Simulation summary

LDA gives Ba3SiGe2O9 (space group #166) an atomic volume of 12.4 Å^3/atom.
PBEsol predicts that ordered Hf0.5ZrTi0.5SO3 (space group #5) has an atomic volume of 16.3 Å^3/atom.
r²SCAN predicts that Na5Cl4Br (space group C2/m) has an atomic volume of 22.9 Å^3/atom.
PET-OMAD-S (machine-learned potential) gives Ag3CuGe2S6 (space group #1) an atomic volume of 20.6 Å^3/atom.
r2SCAN+SOC predicts that PdPt2CaSr3 (space group #160) has an atomic volume of 27.2 Å^3/atom.
PBEsol gives Cu3Au-type Ir3Ti an atomic volume of 14.1 Å^3/atom. As measured, it has a volume of 14.36 Å³/atom (diffraction).
PBEsol predicts that Ni4Cu2Ag2InSn3 (space group Imm2) has an atomic volume of 17.0 Å^3/atom.
PET-OMat-S (machine-learned potential) gives InBP2 (space group P3m1) an atomic volume of 18.1 Å^3/atom.